crystal  space group  case  theory  remark  result  experimental value
In3GaAs4  R3m  +0.8% biaxial strain in the (0001) plane  r²SCAN  -  lattice parameter a 4.278 Å; c 41.47 Å; ρ_calc 5.410 g/cm³; average nearest-neighbor distance 2.580 Å; shortest Ga–X distance (X in the first shell) 2.455 Å; distance from gallium to the furthest atom in its first coordination sphere 2.574 Å  -
BiSbSe2Te  R3m, No. 160  +0.75% biaxial strain parallel to (0001)  PBE+D3(BJ)  -  lattice parameter a 4.203 Å; c 28.50 Å; ρ_calc 7.041 g/cm³; average nearest-neighbor distance 2.914 Å; shortest Sb–X distance (X in the first shell) 2.831 Å; distance from antimony to the furthest atom in its first coordination sphere 3.145 Å  unstrained BiSbSe2Te (R3m): a = 4.16, c = 29.41 Å (powder XRD of crushed crystals)
BiPb  P4/mmm, No. 123  -3% biaxial strain parallel to (110)  GGA-PBE  doubtful: the k-mesh, or the interpolation on it, may be too coarse  lattice parameter a 3.582 Å; c 5.018 Å; average nearest-neighbor distance 3.489 Å; shortest Pb–X distance (X in the first shell) 3.489 Å; distance from lead to the furthest atom in its first coordination sphere 3.640 Å; relative change in the (110) interplanar spacing 5.528 %  -
Sn3FeKO8  Cm, No. 8  -  PBE+U  -  lattice parameter a 14.89 Å; b lattice parameter 3.211 Å; c 10.49 Å; conventional unit-cell parameter β 134.3 deg  -
ordered InP0.5As0.25Sb0.25  P-4m2, No. 115  external pressure of 8 GPa  GGA-PBEsol  -  lattice parameter a 4.158 Å; c 11.71 Å; ρ_calc 5.887 g/cm³; average nearest-neighbor distance 2.514 Å; shortest Sb–X distance (X in the first shell) 2.673 Å; distance from antimony to the furthest atom in its first coordination sphere 2.673 Å  -
Hf2Ni2Al  P4/mbm  -  GGA-PBE  -  lattice parameter a 6.984 Å; c 3.299 Å; ρ_calc 10.35 g/cm³; average nearest-neighbor distance 2.594 Å; shortest Hf–X distance (X in the first shell) 2.590 Å; distance from hafnium to the furthest atom in its first coordination sphere 2.671 Å  -
ordered Na0.5Li0.5Te  P6_3/mmc, No. 194  -0.75% biaxial strain parallel to (0001)  GGA-PBEsol  -  lattice parameter a 4.739 Å; c 11.13 Å; ρ_calc 4.376 g/cm³; average nearest-neighbor distance 2.983 Å; shortest Li–X distance (X in the first shell) 3.044 Å; distance from lithium to the furthest atom in its first coordination sphere 3.044 Å  -
HfSiO4  Cmmm, No. 65  -2% biaxial strain parallel to (001)  GGA-PBE  -  lattice parameter a 6.244 Å; b lattice parameter 6.432 Å; c 3.012 Å; ρ_calc 7.428 g/cm³; average nearest-neighbor distance 1.845 Å; shortest Hf–X distance (X in the first shell) 2.041 Å  unstrained HfSiO4 (hafnon, zircon type, I41/amd): density 7 g/cm³
SnPdCu2  P2_1/m, No. 11  -1% biaxial strain parallel to (001)  r²SCAN  -  lattice parameter a 4.751 Å; b lattice parameter 4.406 Å; c 5.605 Å; ρ_calc 9.973 g/cm³; average nearest-neighbor distance 2.615 Å; shortest Pd–X distance (X in the first shell) 2.700 Å  -
chalcopyrite ZnGeAs2  I-42d  -  GGA-PBEsol  -  lattice parameter a 5.661 Å; c 11.20 Å; ρ_calc 5.327 g/cm³; average nearest-neighbor distance 2.440 Å; shortest As–X distance (X in the first shell) 2.438 Å; distance from arsenic to the furthest atom in its first coordination sphere 2.446 Å  a = 5.672, c = 11.153 Å (chalcopyrite, 298 K), density 5.32 g/cm³ (chalcopyrite)
Mn3PtO  P-4m2  +0.8% uniaxial strain along [110]  r²SCAN  -  lattice parameter a 4.002 Å; c 4.215 Å; ρ_calc 9.248 g/cm³; average nearest-neighbor distance 2.187 Å; shortest Mn–X distance (X in the first shell) 2.004 Å; distance from manganese to the furthest atom in its first coordination sphere 2.113 Å  -
Sn5O6  P2_1/c, No. 14  +1% [001] uniaxial strain  PBE+D3(BJ)  -  lattice parameter a 13.43 Å; b lattice parameter 4.852 Å; c 5.921 Å; ρ_calc 5.945 g/cm³; average nearest-neighbor distance 2.095 Å; shortest Sn–X distance (X in the first shell) 2.092 Å  -